Crystal & Space group & Method & Atomic volume [Å3/atom] & expt. \\
\hline
CsMoO2F3 & Imma & r²SCAN & 18.3 & volume = 17.89 Å³/atom (diffraction) \\
Dy2Cu(SO4)2(TeO3)2 & P-1 & r²SCAN & 13.3 & volume = 13.32 Å³/atom (100 K, diffraction) \\
Ag2SiS3 & Cmc2_1 & r²SCAN & 21.3 & - \\
Ca5(PO4)3F & P63/m & r²SCAN & 12.4 & volume = 12.55 Å³/atom (diffraction) \\
SrV6O11 & Cc & r2SCAN+U & 10.6 & SrV6O11 (P63/mmc): volume = 10.70 Å³/atom (diffraction) \\
Ag2HgSnSe2S2 & Fmm2 & r2SCAN+rVV10 & 25.9 & - \\
PuSbTe & P4/nmm & r2SCAN+rVV10 & 28.7 & - \\
PrCrO3 & Pnma & r2SCAN+U & 11.7 & PrCrO3 (Pm-3m): volume = 11.77 Å³/atom (diffraction) \\